Simulation summary

* NiAs-type nickel bismuthide (No. 194): r2SCAN+rVV10 average volume per atom 19.1 Å³ per atom
* rhombohedral ordered Ga₀.₅Al₀.₅N (No. 160): DFT (PBEsol) average volume per atom 10.9 Å³ per atom
* tetragonal B₂NAs (No. 115): DFT (PBE) average volume per atom 9.7 Å³ per atom
* cubic LiNaO (No. 216): PET-OMAD-S (machine-learned potential) average volume per atom 11.5 Å³ per atom
* β-carborundum, uniaxial strain ∥ [110]: -1%: PET-MAD-S 1.6 (machine-learned potential) average volume per atom 10.3 Å³ per atom [measured: unstrained SiC (F-43m): volume = 10.35 Å³/atom (diffraction)]
* PbF2 (Fm-3m): DFT (PBE) average volume per atom 18.0 Å³ per atom [measured: volume = 17.38 Å³/atom (diffraction)]
* cubic cadmium difluoride, uniaxial strain ∥ [001]: -3%: PET-MAD-S 1.6 (machine-learned potential) average volume per atom 12.8 Å³ per atom [measured: unstrained CdF2 (Fm-3m): volume = 13.03 Å³/atom (diffraction)]
* hexagonal ordered Si₀.₅Ge₀.₅ (No. 187), under biaxial strain of +3.6% in the (0001) plane: DFT (PBE) average volume per atom 23.5 Å³ per atom
* tetragonal ordered PbTe₀.₅Se₀.₅ (No. 123): DFT (PBEsol) average volume per atom 30.9 Å³ per atom
* CaF2-type cobalt disilicide, under 5 GPa: vdW-DF-cx average volume per atom 12.5 Å³ per atom [measured: CoSi2 (Fm-3m) at ambient pressure: volume = 12.87 Å³/atom (diffraction)]
* MgLi2O2 (P-3m1): PBE+D4 average volume per atom 8.6 Å³ per atom
* bcc columbium: DFT-LDA average volume per atom 17.0 Å³ per atom [measured: volume = 18.56 Å³/atom (diffraction)]